Computed values

At the DFT-r2SCAN level, CoFeNiPd (Pmmm) ((100) plane strained biaxially by -3%) shows a magnetic moment of 1.5 μB/atom. In experiments on unstrained Fe0.25Co0.25Ni0.25Pd0.25 (alloy, Fm-3m), the saturation moment per atom is 1.478 μB (magnetization isotherm at 50 K).
At the DFT (LDA) level, Br$_{2}$Fe$_{2}$O$_{5}$Sr$_{3}$ (I4/mmm) (+2.25% [001] uniaxial strain) shows a magnetic moment of 0.6 μB/atom.
At the DFT (LDA) level, Fe$_{2}$MnSn (P4/mmm) (with the lattice vectors of MnFe$_{2}$Al) shows a magnetic moment of 0.2 μB/atom. Experimentally, unstrained Fe2MnSn (P63/mmc) has a saturation moment per atom of 1.468 μB (polycrystal, 10 K).
At the DFT (LDA) level, FeNi (R$\bar{3}$m) (remark: doubtful) shows a magnetic moment of 1.4 μB/atom. In experiments on FeNi (alloy, Fm-3m), the saturation moment per atom is 1.64 μB (magnetic induction).
According to LAK, FeNbO$_{6}$Pb$_{2}$ (Pmm2) (FM ordering) has a magnetic moment of 0.5 μB/atom.
At the DFT-PBEsol level, a two-dimensional (2D) nanosheet of HfS$_{2}$Se$_{2}$V shows a magnetic moment of 0.2 μB/atom.
At the DFT (LDA) level, Mn$_{3}$NPt (P$\bar{4}$m2) ((001) plane strained biaxially by -3.6%) shows a magnetic moment of 0.0 μB/atom.
According to DFT-PBE, Ag$_{2}$BiCo (Fm$\bar{3}$m) has a magnetic moment of 0.4 μB/atom.
According to DFT-PBE, SrMnCO2 (Pmmm) (+2% uniaxial strain along [100]) has a magnetic moment of 0.0 μB/atom.
At the DFT-PBE level, Cr$_{4}$MgNiO$_{8}$ (F$\bar{4}$3m) (+3.6% biaxial strain parallel to (111), zero out-of-plane strain) shows a magnetic moment of 0.9 μB/atom.
At the DFT-PBE level, Al$_{2}$CuTi (Imm2) shows a magnetic moment of 0.1 μB/atom.
According to DFT-PBE, Co$_{4}$NbTa (F$\bar{4}$3m) (-2.4% [001] uniaxial strain) has a magnetic moment of 0.2 μB/atom.